DFT results

PBEsol gives trigonal Se (P3221) a B0 of 29 GPa. When it is measured, the bulk modulus is 8.3 GPa (298 K).
PET-MAD-S 1.6 (machine-learned potential) predicts that Hf2SiN4 (I-42d) has a B0 of 195 GPa.
LDA predicts that AlN has a B0 of 208 GPa. As measured, AlN (P63mc) has a bulk modulus of 210 GPa (wurtzite, derived from measured elastic constants).
SevenNet-0 (machine-learned potential) gives GaScZnC2 (P-4m2) a B0 of 139 GPa.
MACE-MPA-0 (machine-learned potential) gives ScAs (Fm-3m) (on the lattice of ScSb) a B0 of 32 GPa.
MACE-MPA-0 (machine-learned potential) predicts that rock-salt ScN (Fm-3m) has a B0 of 191 GPa. Measurements on ScN (Fm-3m) find a bulk modulus of 221 GPa (powder, synchrotron XRD in a diamond anvil cell to 53.9 GPa).
optB88-vdW predicts that Mo2S3Se (P3m1) has a B0 of 57 GPa.
PBE predicts that wurtzite CdS (P63mc) has a B0 of 54 GPa. Experimentally, it has a bulk modulus of 62 GPa (wurtzite, 298 K).